{"compound": "Al₂Ga₃InN₆", "space_group": "P4̄m2", "method": "r2SCAN+D3(BJ)-ATM", "remark": "without LO-TO splitting", "highest Γ-point phonon frequency [1/cm]": 798}
{"compound": "ordered In₀.₄Ga₀.₆N", "space_group": "R3m", "method": "PBEsol", "V/N [Å3/atom]": 13.0}
{"compound": "zirconium dioxide", "space_group": "P4₂/nmc", "system": "-2% uniaxial strain along [110]", "method": "PBEsol", "mean strain normal to the load axis [%]": 0.460}
{"compound": "YPbPS", "space_group": "P4/mmm", "system": "-1.2% biaxial strain in the (001) plane", "method": "AM05", "remark": "doubtful", "density of states N(E) averaged over approximately EF ± 0.2 eV [states/eV per atom]": 0.050}
{"compound": "In₃Au₂Pd", "space_group": "R3m", "system": "at 2 GPa", "method": "RPBE", "calculated band gap Eg [eV]": 0.00}
{"compound": "BiSbS3", "space_group": "R3m", "method": "r2SCAN", "remark": "doubtful: it includes the strain energy of another functional's geometry", "formation energy per atom [eV/atom]": -0.30}
{"compound": "GeHf₅N₈", "space_group": "I4̄", "system": "-0.75% biaxial strain in the (001) plane", "method": "PBE", "CBM effective mass [m₀]": 0.67}
{"compound": "vanadium diselenide", "space_group": "P3̄m1", "method": "PBE+D3(BJ)", "remark": "not the ground state", "K0 [GPa]": 41, "lab value": "bulk modulus 46.5 GPa (1T trigonal, 300 K, high-pressure powder x-ray diffraction)"}
{"compound": "Ga₂InSb₂As", "space_group": "P3m1", "method": "PBEsol", "V/N [Å3/atom]": 28.6}
{"compound": "YSiGeNbS₈", "space_group": "I4̄m2", "system": "-2% biaxial strain in the (001) plane", "method": "MACE-MPA-0 (machine-learned potential)", "V/N [Å3/atom]": 21.9}
{"compound": "tin carbide", "space_group": "R3m", "method": "PBE", "V/N [Å3/atom]": 16.4}
{"compound": "Li2CdSiTe4", "space_group": "I-4", "system": "+4.5% shear strain between [100] and [001]", "method": "PET-OMAD-S (machine-learned potential)", "E(ε) − E(0) [meV per atom]": 2.906, "stress in shear [GPa]": 0.650}